{"compound": "In3GaSbP3", "space_group": "R3m", "method": "PBEsol+D3(BJ)-ATM", "volume per atom [Å³ per atom]": 25.4}
{"compound": "Ag₆BiSbSe₆", "space_group": "R3, no. 146", "method": "PET-OMAD-S+D3(BJ) (machine-learned potential)", "volume per atom [Å³ per atom]": 21.6}
{"compound": "RbH₂PO₄", "space_group": "P2₁/m, no. 11", "method": "r2SCAN+D4", "volume per atom [Å³ per atom]": 12.8, "measured": "volume 13.58 Å³/atom (diffraction)"}
{"compound": "LiPd₂Sn", "space_group": "Fm-3m, no. 225", "method": "PBEsol", "volume per atom [Å³ per atom]": 15.3, "measured": "volume 15.36 Å³/atom (diffraction)"}
{"compound": "zeta-Nb₄C₃", "method": "r2SCAN", "volume per atom [Å³ per atom]": 12.5}
{"compound": "PtPdSi₂", "space_group": "Pmn2₁, no. 31", "method": "PBEsol", "volume per atom [Å³ per atom]": 14.7}
{"compound": "rhombohedral Sb₂Te₃", "method": "r2SCAN+D3(BJ)", "volume per atom [Å³ per atom]": 32.7, "measured": "volume 31.97 Å³/atom (302 K, diffraction)"}
{"compound": "TiTaGe₂", "space_group": "Amm2, no. 38", "method": "PET-OMat-S (machine-learned potential)", "remark": "doubtful", "volume per atom [Å³ per atom]": 16.7}
{"compound": "ordered GaSb₀.₂₅P₀.₇₅", "space_group": "P-43m, no. 215", "method": "PBEsol+D3(BJ)-ATM", "volume per atom [Å³ per atom]": 21.5}
{"compound": "ZrPbSiO₆", "space_group": "P2, no. 3", "method": "PBEsol", "volume per atom [Å³ per atom]": 21.0}
{"compound": "ordered Cs₀.₅Rb₀.₅O", "space_group": "Imm2, no. 44", "method": "MACE-MPA-0 (machine-learned potential)", "volume per atom [Å³ per atom]": 25.9}
{"compound": "H2FeO2", "space_group": "P-3m1", "method": "vdW-DF", "volume per atom [Å³ per atom]": 8.9, "measured": "H2FeO2 (Cmcm): volume 7.45 Å³/atom (diffraction)"}
{"compound": "NbAsP", "space_group": "C2/m, no. 12", "method": "PBE", "volume per atom [Å³ per atom]": 17.3}
{"compound": "InGaO3", "space_group": "R-3", "method": "SevenNet-l3i5+D3(BJ) (machine-learned potential)", "volume per atom [Å³ per atom]": 11.4, "measured": "InGaO3 (P63/mmc): volume 11.42 Å³/atom (diffraction)"}
{"compound": "CaHfO₂F₂", "space_group": "R3m, no. 160", "method": "LDA", "volume per atom [Å³ per atom]": 11.6}
{"compound": "hcp Ni", "method": "PBEsol", "volume per atom [Å³ per atom]": 10.4, "measured": "Ni (Fm-3m): volume 10.94 Å³/atom (diffraction)"}
{"compound": "open-framework Si (Si24)", "method": "MACE-MPA-0 (machine-learned potential)", "volume per atom [Å³ per atom]": 21.7, "measured": "Si (Fd-3m): volume 20.02 Å³/atom (298 K, diffraction)"}
{"compound": "Cs₃KTl₄O₄", "space_group": "P1, no. 1", "method": "r2SCAN", "volume per atom [Å³ per atom]": 27.7}
{"compound": "CuO", "space_group": "P42/mmc", "method": "PBE", "volume per atom [Å³ per atom]": 11.2, "measured": "CuO (C2/c): volume 10.13 Å³/atom (diffraction)"}
{"compound": "In₂AlGaO₆", "space_group": "Cm, no. 8", "method": "PBEsol", "volume per atom [Å³ per atom]": 12.1}
{"compound": "Pb₃Zr₂TiO₉", "space_group": "Cm, no. 8", "method": "SevenNet-0 (machine-learned potential)", "volume per atom [Å³ per atom]": 14.4}
{"compound": "MnFe2Ni3", "space_group": "P2/m", "method": "MEAM (force field)", "volume per atom [Å³ per atom]": 11.6}
{"compound": "Cs₂PbSnBr₅Cl", "space_group": "Amm2, no. 38", "method": "PBEsol", "volume per atom [Å³ per atom]": 38.6}
{"compound": "AgCuAl₂O₄", "space_group": "P-6m2, no. 187", "method": "SevenNet-l3i5 (machine-learned potential)", "volume per atom [Å³ per atom]": 10.8}